How well do first-principles methods describe Cd(CH4N2S)2(SCN)2 (P-1)?

Volume. Calculations give 12.57 Å³/atom with r2SCAN+rVV10. Measurements give 13.10 Å³/atom (293 K, diffraction).